First-principles data

G₀W₀@r²SCAN predicts that triclinic Rb4SnO4 (#2) (start: r²SCAN) has a least direct gap by G0W0 from r2SCAN of 4.78 eV and an excess of the least direct gap over the band gap by G0W0 from r2SCAN of 0.08 eV.

G₀W₀@r²SCAN predicts that tetragonal Zn2GeSiP4 (#82) (start: r²SCAN) has a least direct gap by G0W0 from r2SCAN of 2.17 eV and an excess of the least direct gap over the band gap by G0W0 from r2SCAN of 0.11 eV.

G₀W₀@r²SCAN gives tetragonal TiSn2O6 (#136) (start: r²SCAN) a least direct gap by G0W0 from r2SCAN of 3.97 eV and an excess of the least direct gap over the band gap by G0W0 from r2SCAN of 0.00 eV.

G₀W₀@r²SCAN gives hexagonal SrP (#189) (start: r²SCAN) a least direct gap by G0W0 from r2SCAN of 2.12 eV and an excess of the least direct gap over the band gap by G0W0 from r2SCAN of 0.59 eV.

G₀W₀@r²SCAN predicts that Al2SiTe (I-42d) (start: r²SCAN) has a least direct gap by G0W0 from r2SCAN of 1.84 eV and an excess of the least direct gap over the band gap by G0W0 from r2SCAN of 0.00 eV.

G₀W₀@r²SCAN gives orthorhombic MgGeN2 (#33) (start: r²SCAN) a least direct gap by G0W0 from r2SCAN of 4.67 eV and an excess of the least direct gap over the band gap by G0W0 from r2SCAN of 0.00 eV. In experiments on MgGeN2 (Pna21), the band gap is 4.28 eV (film, optical transmittance).

G₀W₀@r²SCAN gives tetragonal AcNbO4 (#88) a least direct gap by G0W0 from r2SCAN of 6.71 eV and an excess of the least direct gap over the band gap by G0W0 from r2SCAN of 0.01 eV.

G₀W₀@r²SCAN gives GaP (start: r²SCAN) a least direct gap by G0W0 from r2SCAN of 2.96 eV and an excess of the least direct gap over the band gap by G0W0 from r2SCAN of 0.56 eV. Experiment gives GaP (F-43m) a smallest direct gap of 2.9 eV.

G₀W₀@r²SCAN predicts that monoclinic As2TeSe2 (#12) (start: r²SCAN) has a least direct gap by G0W0 from r2SCAN of 1.33 eV and an excess of the least direct gap over the band gap by G0W0 from r2SCAN of 0.17 eV.

G₀W₀@r²SCAN gives hexagonal MgMoN2 (#194) (start: r²SCAN) a least direct gap by G0W0 from r2SCAN of 2.24 eV and an excess of the least direct gap over the band gap by G0W0 from r2SCAN of 0.95 eV.

G₀W₀@r²SCAN predicts that monoclinic Bi3AsSe3 (#11) (start: r²SCAN) has a least direct gap by G0W0 from r2SCAN of 0.91 eV and an excess of the least direct gap over the band gap by G0W0 from r2SCAN of 0.00 eV.

G₀W₀@r²SCAN predicts that CdBe4Te5 (I-4m2) (start: r²SCAN) has a least direct gap by G0W0 from r2SCAN of 2.92 eV and an excess of the least direct gap over the band gap by G0W0 from r2SCAN of 0.00 eV.